{"formula": "rhombohedral AlBi2O6Sc", "sg": "R3, no. 146", "xc": "r2SCAN", "conduction-band effective mass [m_e]": 0.51}
{"formula": "tetragonal BaFSe2Y", "sg": "P4/mmm, no. 123", "case": "under biaxial strain of -2% in the (001) plane", "xc": "HISS", "calculated electronic band gap [eV]": 2.67}
{"formula": "trigonal AsBr6MgRb", "sg": "P312, no. 149", "xc": "PBEsol", "average ε∞": 3.643, "mean long-wavelength refractive index": 1.909, "optical birefringence (extraordinary minus ordinary)": -0.243}
{"formula": "triclinic ordered AgHgScTe0.5S2.5", "sg": "P1, no. 1", "xc": "PET-OMAD-S (machine-learned potential)", "volume [Å³ per atom]": 25.1}
{"formula": "rhombohedral H2ILu", "sg": "R-3m, no. 166", "xc": "r²SCAN+D3(BJ)", "conduction-band effective mass [m_e]": 1.62}
{"formula": "Nb2W3Mo4", "sg": "P-3m1", "xc": "PBEsol", "heat of formation [eV/atom]": -0.09}
{"formula": "orthorhombic AlO4W", "sg": "Cmmm, no. 65", "case": "under biaxial strain of -1% in the (001) plane", "xc": "HSE06", "lowest zone-center optical phonon frequency (negative if imaginary) [cm^-1]": 156.2}
{"formula": "Th3P4-type Hf3N4", "case": "-1.5% uniaxial strain parallel to [110]", "xc": "HSE06", "calculated minimum direct band gap [eV]": 1.917, "energy relative to the unstrained structure [meV atom⁻¹]": 2.658, "tension-positive uniaxial stress [GPa]": -5.461, "measured": "unstrained Hf3N4 (cubic Th3P4 type, I-43d): band gap = 1.8 eV (nearly direct; spectroscopy combined with theory, soft X-ray spectroscopy)"}
{"formula": "Mg4ZnO5", "sg": "R-3m", "xc": "PET-OMAD-S (machine-learned potential)", "elastic stiffness coefficient c44 [GPa]": 93.87, "Poisson's ratio (Voigt–Reuss–Hill average)": 0.236, "longitudinal sound velocity vl (polycrystalline) [km/s]": 8.620, "S-wave velocity of the polycrystalline material [km/s]": 5.069, "Debye temperature from elastic constants [K]": 791.2}
{"formula": "cubic Co4ScTi", "sg": "F-43m, no. 216", "xc": "r2SCAN", "volume [Å³ per atom]": 12.4}
{"formula": "monoclinic CCa2Co2Ge2", "sg": "C2/m, no. 12", "xc": "HSE06", "heat of formation [eV/atom]": -0.18}
{"formula": "rhombohedral AgNO3", "sg": "R-3c, no. 167", "xc": "PBEsol", "volume [Å³ per atom]": 12.8, "measured": "AgNO3 (Pbca): volume = 12.97 Å³/atom (diffraction)"}